Calculated properties

Compound & Space group & Case & Theory & Remark & Result & measured \\
\hline
Nb2Pt & P42/mnm & - & r²SCAN & - & mass per unit volume 12.41 g/cm^3; E$_{hull}$ (compound itself excluded from the hull) 4 meV per atom; cohesive energy per atom 6.69 eV per atom; electronic density of states at the Fermi level N(E$_{F}$) 0.93 per eV per atom & - \\
PdSn$_{3}$ & No. 64 & - & PBEsol & - & net magnetization 0.00 μ_B/atom & - \\
Ca2SiS4 & Pnma & - & r²SCAN & - & STH level depth 0.89 eV; self-trapped hole (STH) binding energy 0.211 eV & - \\
ScV$_{6}$Ge$_{6}$ & No. 191 & - & a learned potential, harmonic, on a structure that the potential relaxed and DFT didn't & - & lowest zone-center optical phonon frequency (MLIP, imaginary shown as negative) 118 1/cm; highest Γ-point phonon frequency without LO-TO splitting (machine-learning potential) 340 1/cm; lowest cell-doubling zone-boundary phonon frequency (MLIP, imaginary modes shown as negative) 62 1/cm; most negative phonon frequency (MLIP, 0 if no imaginary modes) 0 1/cm; upper limit of the phonon spectrum predicted by an ML potential 341 1/cm; ⟨ω$_{ph}$⟩ (ML potential) 216 1/cm & - \\
C$_{4}$O$_{2}$N$_{10}$ & No. 19 & - & the study of doping limits (r²SCAN+rVV10, against HSE06's band edges) & - & n-type Fermi-level pinning position below the conduction band edge 1.62 eV & - \\
tricobalt boride (Co$_{3}$B) & No. 62 & (121) face & r²SCAN & - & surface energy γ 2.64 J/m^2 & - \\
Cu$_{5}$In & No. 189 & - & r²SCAN & - & volume per atom 13.0 Å^3/atom & - \\
CeAl$_{2}$Ge$_{2}$ & No. 164 & - & r²SCAN & - & calculated bandgap energy 0.00 eV & - \\
D019 Mn$_{3}$Ge & - & - & r²SCAN & - & compression modulus 70 GPa & bulk modulus 65.9 GPa (hexagonal kagome, antiferromagnetic, single crystal, 300 K, resonant ultrasound spectroscopy) \\
SrLaNiO4 & I4mm & - & r²SCAN & - & elongation of the Wulff polyhedron 1; degree of flatness of the equilibrium particle shape 1.255; fractional area of the dominant set of symmetry-equivalent faces on the Wulff polyhedron 33 %; area-averaged γ of the equilibrium crystal shape (ECS) 1.13 J/m^2; energy of formation of a 5 nm nanocrystal -2.534 eV per atom; Wadell sphericity of the Wulff polyhedron 0.92 & - \\
InSbS$_{3}$ & No. 36 & - & DD-RSH-CAM with spin-orbit coupling & - & offset of the lowest direct gap above the band gap calculated with DD-RSH-CAM 0.66 eV & - \\
Sr$_{8}$Mn$_{3}$N$_{8}$ & No. 12 & (11-1) face & r²SCAN & - & vacuum work function 2.12 eV & - \\
SnTe & Pnma & start: HSE06 & G0W0@HSE06 & - & lowest direct HSE06+G0W0 bandgap 0.87 eV; difference between the lowest direct and fundamental band gaps (E$_{dir}$ − E$_{g}$) from G₀W₀ on top of HSE06 0.45 eV & SnTe (rock salt, Fm-3m): band gap 0.18 eV \\
SrNiIn4 & Cmcm & face: (0 1 0), rich: In & r²SCAN+rVV10 & - & minimum surface energy among (010) terminations at the In-rich end of the chemical potential range 0.79 J/m^2 & - \\
NaTa3N5 & Cmcm & neutral N vacancy & r²SCAN & - & change in net magnetic moment per vacancy 0.00 Bohr magnetons & - \\
Ta$_{2}$MoIr & No. 225 & - & r²SCAN & - & net magnetization 0.00 μ_B/atom & - \\
AlGeTe & No. 166 & - & r²SCANh & - & E$_{f}$ -0.38 eV per atom & - \\
cubic dititanium carbide & - & interstitial Be atom & r²SCAN & - & binding energy of an extra beryllium atom to the host lattice -1.38 eV; ΔV$_{rel}$(Be_i) 9.6 Å3; M$_{tot}$(host cell + one Be atom) − M$_{tot}$(host cell) 0.00 Bohr magnetons & - \\
K$_{2}$Cu$_{5}$Te$_{5}$ & No. 63 & - & r²SCAN & - & G-modulus 12 GPa; Young's modulus 32 GPa & - \\
LaHgGa & No. 187 & - & r²SCAN & - & E$_{f}$ -0.63 eV per atom & - \\
Cu$_{2}$Ga$_{2}$TeSe$_{3}$ & No. 5 & - & r²SCAN+rVV10 & - & mass per unit volume 5.74 g/cm^3; E$_{hull}$ (compound itself excluded from the hull) 14 meV per atom; cohesive energy per atom 3.59 eV per atom & - \\
ThPtAl$_{4}$ & No. 63 & - & r²SCAN & - & E$_{f}$ -0.75 eV per atom & - \\
Pd$_{4}$Sb$_{3}$Te$_{5}$ & No. 146 & (10-14) face & r²SCAN+rVV10 & - & surface energy γ 0.72 J/m^2 & - \\
Zr$_{2}$Ti$_{2}$GaC$_{3}$ & No. 194 & interstitial S atom & r²SCAN & with one Ga atom pushed out of its site & ΔV$_{rel}$(S_i) 3.8 Å3 & - \\